DFT results

tetragonal Li<sub>4</sub>BaSe<sub>2</sub>I<sub>2</sub> (No. 123) / BLYP+D3 (remark: doubtful: it includes the strain energy of another functional's geometry) / E<sub>f</sub> -1.7 eV per atom
orthorhombic Ta<sub>4</sub>V (No. 69), (010)-oriented surface, 4.6 Å film / PBE / workfunction 4.1 eV
Zn5S4Se (Imm2), (100) surface, 3.8 Å film / PBEsol / E<sub>vac</sub> − E<sub>VBM</sub> 6.0 eV
orthorhombic Ga<sub>3</sub>P<sub>2</sub>Sb (No. 44), (010)-oriented surface, 12.2 Å film / r2SCAN+rVV10 (remark: doubtful: it includes the strain energy of another functional's geometry) / surface formation energy 1.0 J/m2
hexagonal ZrN (No. 194), neutral N monovacancy, 36-atom cell / PBE / DOS within ~0.4 eV of E<sub>F</sub> 0.286 states/eV per atom
willemite-II Si<sub>3</sub>N<sub>4</sub>, neutral N interstitial, 28-atom cell, N-rich / PBEsol / formation energy 4.7 eV
monoclinic SnGeSe<sub>2</sub> (No. 11), 2D sheet, 1 layer / rev-vdW-DF2 / calculated direct band gap 1.154 eV
Al8As7Bi (Pmm2) / PBEsol / calculated max. energy gap near E<sub>F</sub> 0.515 eV / calculated occupied-unoccupied gap 0.515 eV
rhombohedral MgZnO<sub>2</sub> (No. 160), (11-20)-oriented surface, 4.9 Å film / WC / CBM depth below vacuum 3.5 eV
orthorhombic Nb<sub>2</sub>AsP (No. 44) / PET-MAD-S 1.6 (machine-learned potential) / Voigt–Reuss–Hill shear modulus 93.18 GPa / VRH Young's modulus 234.8 GPa
CdI2-type HfS<sub>2</sub>, 2D sheet, 1 layer / HSE06@PBE / calculated direct band gap 3.172 eV
bcc Fe, (111)-oriented surface, 10.5 Å film / PBE / calculated bandgap energy 0.0 eV; vs experiment: bulk Fe (Im-3m): band gap 0 eV (a metal, no gap)
trigonal B<sub>2</sub>NP (No. 156), Ge replacing P, 1 in 9 / PBEsol / lattice parameter a 2.869 angstrom / lattice parameter c 4.897 angstrom / average bond length at the dopant site (4 nearest neighbors) 1.963 angstrom / lattice volume change on a per-atom basis 0.427 %
cubic Cu<sub>3</sub>PdN (No. 221) / r2SCAN / calculated bandgap energy 0.0 eV
trigonal Cu<sub>2</sub>InAlO<sub>4</sub> (No. 164) / PBEsol / lattice parameter a 3.063 angstrom / lattice parameter c 11.52 angstrom
trigonal RuZrTiN<sub>3</sub> (No. 156), S replacing N (next to 3 Ru and 3 Ti), 16.7% S / revPBE / DOS within ~0.4 eV of E<sub>F</sub> 0.354 states/eV per atom
rhombohedral MgCdZn<sub>4</sub>O<sub>6</sub> (No. 146), neutral Zn monovacancy (site 1 of 2), 24-atom cell / LDA (remark: doubtful: the moment doesn't fit the electron count, so bands are partly filled on this k-mesh) / calculated max. energy gap near E<sub>F</sub> 1.147 eV / calculated occupied-unoccupied gap 0.000 eV
orthorhombic TaV (No. 65), (100)-oriented surface, 6.4 Å film / PBE / surface formation energy 2.6 J/m2
orthorhombic K<sub>2</sub>Te (No. 71), Sb replacing Te, under +1% of biaxial strain in the (110) plane, 1 in 8 / vdW-DF-cx / M<sub>tot</sub> per cell 1.001 μB / largest local spin magnetic moment μ<sub>spin</sub> 0.273 μB
H-phase Ti<sub>2</sub>AlC / r2SCAN / lattice parameter a 3.057 angstrom / lattice parameter c 13.71 angstrom; vs experiment: a = 3.04 Å (Cr2AlC type)
tetragonal NaBi (No. 123), (110)-oriented surface, 4.8 Å film / PBE+D3 / surface formation energy 0.4 J/m2
Ge3Si3N8 (P-6), neutral N vacancy (next to 2 Ge and 1 Si), 28-atom cell / PBE (remark: doubtful) / M<sub>tot</sub> per cell 0.333 μB / largest local spin magnetic moment μ<sub>spin</sub> 0.076 μB
InAl2N3 (P3m1), neutral N vacancy (site 3 of 6), 36-atom cell / PBEsol / M<sub>tot</sub> per cell 0.993 μB / largest local spin magnetic moment μ<sub>spin</sub> 0.061 μB
cubic Laves phase NbCo<sub>2</sub> / PBE / lattice parameter a 6.731 angstrom; vs experiment: a = 6.777 Å (MgCu2 type)
BiSbTe3 (R3m), sheet, 1 layer / r2SCAN+D3(BJ) / hole effective mass (harmonic mean over directions) 0.391 m_0
trigonal SiO<sub>2</sub> (No. 152), neutral O interstitial, 27-atom cell / HSE06@PBE / calculated max. energy gap near E<sub>F</sub> 7.335 eV / calculated occupied-unoccupied gap 7.335 eV; vs experiment: undoped SiO2 (quartz, P3121): band gap 9.0 eV (approximate)
GeSc2Se2Te2 (Imm2) / LDA / calculated bandgap energy 0.2 eV
antifluorite K<sub>2</sub>O, (110)-oriented surface, 11.2 Å film / r2SCAN+D3(BJ)-ATM / CBM depth below vacuum 1.1 eV
tetragonal NiCuAl<sub>2</sub> (No. 123), (110)-oriented surface, 4.1 Å film / PBE / DOS within ~0.2 eV of E<sub>F</sub> 0.361 states/eV per atom
hexagonal WN (No. 186), neutral N monovacancy, 36-atom cell / r2SCAN / DOS within ~0.4 eV of E<sub>F</sub> 0.647 states/eV per atom
trigonal In<sub>3</sub>AlN<sub>4</sub> (No. 156), (11-20)-oriented surface, 3.4 Å film / PBEsol / E<sub>vac</sub> − E<sub>VBM</sub> 5.6 eV
monoclinic Co<sub>4</sub>Pd<sub>3</sub> (No. 12), (100)-oriented surface, 5.2 Å film / PBEsol / DOS within ~0.2 eV of E<sub>F</sub> 1.248 states/eV per atom / spin polarization near the Fermi level -71.14 % / largest local spin magnetic moment μ<sub>spin</sub> 1.948 μB